DFT results

Crystal; Symmetry; Case; observed; Theory; Calculated bandgap [eV]
monoclinic BGa3NP3; Cm; -; -; vdW-DF2; 0.5
rhombohedral LaNiO3(11-20) surface; -; 10.8 Å thick film; bulk LaNiO3 (R-3c): band gap = 0 eV (a metal, no gap); HSE06 hybrid DFT; 0.0
orthorhombic AsBaBiCaCd(110) surface; Cmc21; 8.9 Å thick film; -; DFT (PBEsol); 0.7
Ba8SnGe3P8; P1; -; -; HSE06 hybrid DFT; 0.9